Simulation summary

tetragonal Al8LaY3 in P-4m2, neutral antisite La on the Y sublattice (next to 12 Al and 4 Y), 24-site supercell, all Δμ = 0 relative to the elemental phases by PET-MAD-S 1.6 (machine-learned potential) → formation energy E_f 0.2 eV
orthorhombic ordered Sn0.3125Ge0.6875 in Pmm2, neutral Sn vacancy (site 2 of 3), supercell of 32 atoms, under tin-rich conditions by r2SCAN meta-GGA (remark: doubtful: it includes the strain energy of another functional's geometry) → formation energy E_f 2.5 eV
monoclinic ordered RuGe0.5Si0.5 (100) in P2_1, film thickness 9.5 Å by HSE06 hybrid DFT → electron work function 4.7 eV
hexagonal ordered Hg0.5Zn0.5S (10-10) in P6_3mc, film thickness 10.2 Å by DFT (PBEsol) → ionisation energy 5.5 eV
trigonal HfSeTe in P-3m1, two-dimensional structure, 2-layer stack by r2SCAN meta-GGA → average DOS within approximately ±0.2 eV of the Fermi level 0.147 states/eV per atom
trigonal N3Sc2Y (10-10) in P-3m1, film thickness 11.2 Å by DFT-LDA → avg. NN distance rNN 2.119 Å, slab thickness between the outermost nuclei 9.698 Å, shortest interatomic distance 1.976 Å
monoclinic NbO7ScY2 in Cm by DFT (PBE) → bulk modulus B0 109 GPa
orthorhombic CoFeNi (010) in Imm2, film thickness 8.7 Å by EAM (force field) → γ_surf 1.8 J m⁻²
trigonal MoN2Ti in P-3m1 by DFT (PBEsol) → bulk modulus B0 335 GPa
trigonal Al2GaSb3 in P3m1, neutral antisite Sb on the Ga sublattice, 24-site supercell, all Δμ = 0 relative to the elemental phases by r2SCAN meta-GGA (remark: doubtful) → formation energy E_f 2.0 eV
orthorhombic ordered Cd0.25Mg0.5Zn0.25O in Amm2 by DFT (PBEsol) → volume 13 A^3/atom
MnP-type PdSi (001), film thickness 9.3 Å by DFT (PBE) → avg. NN distance rNN 2.444 Å, slab thickness between the outermost nuclei 8.214 Å, shortest interatomic distance 2.419 Å
antifluorite Li2O by rigid-ion Morse (force field) → volume 8 A^3/atom [experimental value: volume = 8.26 Å³/atom (diffraction)]
orthorhombic IrO4Ru in Cmmm, neutral O vacancy (next to 2 Ir and 1 Ru), -1.5% biaxial strain in the (100) plane ({110} in the parent tetragonal cell), 24-atom supercell, referenced to the pure elements by SevenNet-l3i5 (machine-learned potential) → formation energy E_f 3.1 eV
tetragonal Al2Ru in I4/mmm, Au replacing Ru, 1/9 substitution by B3LYP → computed highest occupied to lowest unoccupied eigenvalue gap 0.000 eV
hexagonal HfSe4Ta in P-6m2, As replacing Se (next to 3 Hf), 1/16 substitution by PBE+D3(BJ) → lattice parameter along the a axis 3.521 Å, cell parameter along the c axis 12.59 Å, average distance from the dopant site to its 3 nearest neighbors 2.670 Å, volume change per atom -0.857 %
PdAg2 in Immm, (001) surface, 13.0 Å film by DFT (PBE) → γ_surf 1.0 J m⁻²
insoluble anhydrite (CaO4S), (100) surface plane, film thickness 10.5 Å by HSE06@PBE → ionisation energy 8.7 eV
tetragonal CGe2O2 in I-4m2 by r²SCAN+D3(BJ) → lattice parameter along the a axis 3.119 Å, cell parameter along the c axis 12.03 Å, volumetric mass density 5.370 g/cm3, avg. NN distance rNN 1.830 Å, mean interlayer distance 6.015 Å
wurtzite BP in P63mc, (10-10) surface, 13.8 Å film by DFT (PBE) → avg. NN distance rNN 1.931 Å, slab thickness between the outermost nuclei 12.04 Å, shortest interatomic distance 1.832 Å
rhombohedral ordered Ga0.75Al0.25Sb in R3m, Ti replacing Ga (site 1 of 3), 1/12 substitution by DFT (PBE) → total spin moment per cell 0.923 μB, largest local magnetic moment (spin contribution) 0.723 μB
orthorhombic CaGa (100) in Cmcm, film thickness 3.9 Å by vdW-DF-cx (remark: doubtful: it includes the strain energy of another functional's geometry) → γ_surf 0.9 J m⁻²
orthorhombic TaW3 (010) in Cmmm, film thickness 9.0 Å by DFT (PBEsol) → γ_surf 3.4 J m⁻²
wollastonite-1A (CaO3Si), B replacing Si (site 2 of 3), 1/6 substitution by DFT (PBEsol) → total spin moment per cell 1 μB, largest local magnetic moment (spin contribution) 0.416 μB
TiWO4 in Pc by SCAN (remark: doubtful: it includes the strain energy of another functional's geometry) → formation enthalpy -2.6 eV per atom
tetragonal MoNW (110) in I4_1md, film thickness 6.0 Å by DFT (PBEsol) → electron work function 4.3 eV
trigonal ordered NbS1.25Se0.75 in P3m1 by PBE+D3(BJ) (remark: doubtful: the average over energy may be far from the value at the Fermi level itself, and can even change the other way) → average DOS within approximately ±0.4 eV of the Fermi level 0.696 states/eV per atom
orthorhombic Mo4V (010) in Fmmm, film thickness 4.4 Å by DFT (PBE) → electron work function 4.5 eV
orthorhombic Al12CuRu in Amm2, Ga replacing Al (next to 9 Al and 2 Ru), 1/48 substitution by r2SCAN meta-GGA (remark: doubtful: the k-mesh, or the interpolation on it, may be too coarse) → lattice parameter along the a axis 8.836 Å, unit-cell edge length b 7.545 Å, cell parameter along the c axis 6.519 Å
hexagonal AgCo (11-20) in P-6m2, film thickness 5.3 Å by DFT-LDA (remark: doubtful: it includes the strain energy of another functional's geometry) → γ_surf 1.8 J m⁻²
rhombohedral ordered LiTa0.5Nb0.5O3 in R-3 by HSE06 hybrid DFT → computed largest energy gap near the Fermi level 4.185 eV, computed highest occupied to lowest unoccupied eigenvalue gap 4.185 eV
rhombohedral ordered Hg0.5Mg0.5Se0.5Te0.5 (11-20) in R3m, film thickness 9.0 Å by r²SCAN+D4 → electron affinity (EA) 4.0 eV